Computed values

When TiCoPtCu (F-43m) is calculated with PBEsol, the volume is 12.9 Å³ per atom.
When ordered MgSe$_{0.8}$Te$_{0.2}$ (R3m) is calculated with PBEsol, the volume is 27.5 Å³ per atom.
When ordered PbS$_{0.25}$Se$_{0.75}$ (R3m) is calculated with r2SCAN, the volume is 37.1 Å³ per atom.
When SrCa$_2$Al$_2$As$_4$ (C2/m) is calculated with r2SCAN, the volume is 26.5 Å³ per atom.
We ran PET-MAD-S 1.6+D3(BJ) (machine-learned potential) on ZnIn$_2$SnN$_4$ (I-4) and found that its volume is 14.4 Å³ per atom.
We ran MS1 on Pd$_5$Al (P4/mmm) and found that its volume is 14.4 Å³ per atom.
When TaWMo$_2$S$_8$ (P3m1) (biaxially strained by +0.5% in the (0001) plane) is calculated with r2SCAN+D3(BJ), the volume is 18.4 Å³ per atom.
We ran HSE06 on Pb$_6$HgS$_6$Se (R3m) and found that its volume is 34.3 Å³ per atom.
When Be2Sn2PAs3 (C2) (+3% biaxial strain in the (001) plane) is calculated with PBEsol, the volume is 22.1 Å³ per atom.
When CdCrF$_6$ (R-3) is calculated with r2SCAN, the volume is 13.3 Å³ per atom. As measured, it has a volume of 13.42 Å³/atom (diffraction).
When Ta3TiVN5 (P3m1) is calculated with HSE06, the volume is 10.0 Å³ per atom.
When Mo$_2$IrRh (I4/mmm) is calculated with PBEsol, the volume is 14.4 Å³ per atom.
We ran HSE12s on BaLaZn$_4$ (P6/mmm) and found that its volume is 26.7 Å³ per atom.
We ran HSEsol on Y$_2$Ru$_2$Zn (Immm) and found that its volume is 19.2 Å³ per atom.
When Sn$_5$Ge$_4$Pb$_3$ (Cm) is calculated with r2SCAN, the volume is 32.4 Å³ per atom.
We ran HSE06 on MoPdZn$_2$ (P4/mmm) and found that its volume is 14.4 Å³ per atom.